langbeinite-type Rb2Ca2(SO4)3: calculated and measured properties

### Volume
| source | value | notes |
|---|---|---|
| DFT-r2SCAN | 15.71 Å³/atom | calculated |
| experiment | 15.46 Å³/atom | 293 K, diffraction |